DFT results

We ran PBEsol on a neutral Ni vacancy in Mg3NiO4 (Cmmm) (32-atom cell) and found that its calculated maximum bandgap in the neighbourhood of the Fermi energy is 1.880 eV and its calculated electronic gap between occupied and empty levels is 0.000 eV.
When a neutral missing I atom in a sheet of CuI (36 atoms/cell) is calculated with r2SCAN, the calculated maximum bandgap in the neighbourhood of the Fermi energy is 1.334 eV and the calculated electronic gap between occupied and empty levels is 0.084 eV.
When S-site As in monoclinic Ag2HgSSe3Si (Cm) (1 out of 4) is calculated with HSE06, the calculated maximum bandgap in the neighbourhood of the Fermi energy is 0.414 eV and the calculated electronic gap between occupied and empty levels is 0.000 eV.
We ran HSE06 on In-site Bi in rhombohedral GaInO4Zn (R3m) (1 out of 4) and found that its calculated maximum bandgap in the neighbourhood of the Fermi energy is 2.299 eV and its calculated electronic gap between occupied and empty levels is 2.299 eV. In the lab, undoped GaInO4Zn (R-3m) shows a band gap of 3.5 eV (single crystal).
We ran HSE06 on Ga3AlN2P2 (Amm2) and found that its calculated maximum bandgap in the neighbourhood of the Fermi energy is 0.385 eV and its calculated electronic gap between occupied and empty levels is 0.385 eV.
We ran HSE06 on orthorhombic Cd7S3Se2Te2 (Imm2) and found that its calculated maximum bandgap in the neighbourhood of the Fermi energy is 1.262 eV and its calculated electronic gap between occupied and empty levels is 1.262 eV.
When a neutral missing Zn atom in orthorhombic Hg3S2Se2Zn (Pmm2) (32 atoms/cell) is calculated with HSE06, the calculated maximum bandgap in the neighbourhood of the Fermi energy is 0.725 eV and the calculated electronic gap between occupied and empty levels is 0.000 eV.
We ran r2SCAN+rVV10 on Sc-site Co (site 2 of 2) in orthorhombic S3Sc2 (Fddd) (1 out of 16) and found that its calculated maximum bandgap in the neighbourhood of the Fermi energy is 0.794 eV and its calculated electronic gap between occupied and empty levels is 0.794 eV. As measured, S3Sc2 (Fddd) has an optical gap of 2.53 eV (at an unstated temperature, by diffuse reflectance, on a powder).
When Si-site Ge (site 8 of 10) in triclinic Si5Sn (P1) (1 out of 30) is calculated with HISS, the calculated maximum bandgap in the neighbourhood of the Fermi energy is 0.912 eV and the calculated electronic gap between occupied and empty levels is 0.912 eV.
When MgZnSi2P4 (I-4) is calculated with HSE06, the calculated maximum bandgap in the neighbourhood of the Fermi energy is 2.018 eV and the calculated electronic gap between occupied and empty levels is 2.018 eV.
When CdZn3S2Se2 (R3m) is calculated with HSE06, the calculated maximum bandgap in the neighbourhood of the Fermi energy is 2.367 eV and the calculated electronic gap between occupied and empty levels is 2.367 eV.
When Hf2ZrS4Se2 (P3m1) is calculated with r2SCAN+D3(BJ), the calculated maximum bandgap in the neighbourhood of the Fermi energy is 0.876 eV and the calculated electronic gap between occupied and empty levels is 0.876 eV.
When a two-dimensional structure of Hf3Se8Ti is calculated with HISS, the calculated maximum bandgap in the neighbourhood of the Fermi energy is 1.262 eV and the calculated electronic gap between occupied and empty levels is 1.262 eV.
We ran HSE06 on Bi-site Si in rhombohedral AgBiCl6Li2 (R3) (1 out of 4) and found that its calculated maximum bandgap in the neighbourhood of the Fermi energy is 1.920 eV, its calculated electronic gap between occupied and empty levels is 1.684 eV, its total magnetization of the cell is 1 Bohr magnetons and its highest spin magnetic moment among all atomic sites is 0.331 Bohr magnetons.
We ran r2SCAN on Ga2PSb (P1) and found that its calculated maximum bandgap in the neighbourhood of the Fermi energy is 0.691 eV and its calculated electronic gap between occupied and empty levels is 0.691 eV.
We ran HSE06@PBE on a neutral missing O atom (site 3 of 3) in orthorhombic O5Ta2 (Pbam) (28 atoms/cell) and found that its calculated maximum bandgap in the neighbourhood of the Fermi energy is 2.960 eV and its calculated electronic gap between occupied and empty levels is 2.105 eV. Experiment gives undoped O5Ta2 (phase not stated) a band gap of 3.85 eV (crystalline).
When a neutral interstitial O atom in monoclinic Al6InN8Sc (C2/m) (32 atoms/cell) is calculated with HSE06, the calculated maximum bandgap in the neighbourhood of the Fermi energy is 3.467 eV and the calculated electronic gap between occupied and empty levels is 3.467 eV.
We ran HSE06 on Ge substituting for Sb (next to 4 Ga) in GaAlAsSb (P3m1) (1 in 9) (remark: doubtful) and found that its calculated maximum bandgap in the neighbourhood of the Fermi energy is 0.284 eV.
We ran HSE06 on a neutral I-on-Te antisite in K2TeBr4I2 (I4/m) (36-atom cell) and found that its calculated maximum bandgap in the neighbourhood of the Fermi energy is 1.026 eV, its calculated electronic gap between occupied and empty levels is 1.026 eV, its total magnetization of the cell is 1 Bohr magnetons and its highest spin magnetic moment among all atomic sites is 0.275 Bohr magnetons.
When Pb-site Bi in monoclinic O3PbTi (P21/m) (1 out of 6) is calculated with r2SCAN+rVV10, the calculated maximum bandgap in the neighbourhood of the Fermi energy is 2.093 eV and the calculated electronic gap between occupied and empty levels is 0.811 eV.
We ran mBEEF on Hg-site In (site 1 of 3) in orthorhombic Br2Hg5O4 (Ibam) (1 out of 20) and found that its calculated maximum bandgap in the neighbourhood of the Fermi energy is 0.213 eV and its calculated electronic gap between occupied and empty levels is 0.000 eV.
We ran LDA on neutral Al on the In site in orthorhombic AlAs4Ga2In (Pmm2) (32 atoms/cell) and found that its calculated maximum bandgap in the neighbourhood of the Fermi energy is 0.348 eV and its calculated electronic gap between occupied and empty levels is 0.348 eV.
When neutral P on the Se site (site 4 of 4) in triclinic KPSe5Ti (P-1) (32 atoms/cell) is calculated with r2SCAN, the calculated maximum bandgap in the neighbourhood of the Fermi energy is 0.763 eV and the calculated electronic gap between occupied and empty levels is 0.763 eV.
When monoclinic CaGaLiN2 (P21/c) is calculated with PBEsol, the calculated maximum bandgap in the neighbourhood of the Fermi energy is 2.321 eV and the calculated electronic gap between occupied and empty levels is 2.321 eV.
We ran r2SCAN-L on O substituting for Se in skippenite (Bi2Se2Te) (R-3m) (1 in 14) and found that its calculated maximum bandgap in the neighbourhood of the Fermi energy is 1.055 eV and its calculated electronic gap between occupied and empty levels is 1.055 eV. Experimentally, undoped Bi2Se2Te (alloy, R-3m) has a band gap of 0.25 eV (ARPES at 10-80 K).
When triclinic CdPb3Sn3Te7 (P1) is calculated with optB88-vdW, the calculated maximum bandgap in the neighbourhood of the Fermi energy is 0.318 eV and the calculated electronic gap between occupied and empty levels is 0.318 eV.
When Mn-site Pb in monoclinic Mn2Na3O6Sb (C2/m) (1 out of 6) is calculated with HSE06, the calculated maximum bandgap in the neighbourhood of the Fermi energy is 2.888 eV, the calculated electronic gap between occupied and empty levels is 2.888 eV, the total magnetization of the cell is 5 Bohr magnetons and the highest spin magnetic moment among all atomic sites is 4.455 Bohr magnetons.
We ran HSE06 on CsAuTe (Pmma) and found that its calculated maximum bandgap in the neighbourhood of the Fermi energy is 1.859 eV and its calculated electronic gap between occupied and empty levels is 1.859 eV.
When Al-site Pb (site 3 of 3) in orthorhombic Al4CO4 (Cmc21) (3.12% Pb substitution) is calculated with r2SCAN+rVV10, the calculated maximum bandgap in the neighbourhood of the Fermi energy is 1.660 eV and the calculated electronic gap between occupied and empty levels is 1.061 eV.
When In substituting for Zn (next to 4 Te) in Zn4SeTe3 (Pmm2) (1 in 16) is calculated with LDA, the calculated maximum bandgap in the neighbourhood of the Fermi energy is 0.732 eV and the calculated electronic gap between occupied and empty levels is 0.000 eV.
We ran HISS on Al-site Ti in delafossite AlCuO2 (R-3m) (1 out of 16) (remark: doubtful) and found that its calculated maximum bandgap in the neighbourhood of the Fermi energy is 3.698 eV.
When Zn-site Hg in monoclinic AuCsTe2Zn (C2/m) (1 out of 6) is calculated with HSE06, the calculated maximum bandgap in the neighbourhood of the Fermi energy is 1.846 eV and the calculated electronic gap between occupied and empty levels is 1.846 eV.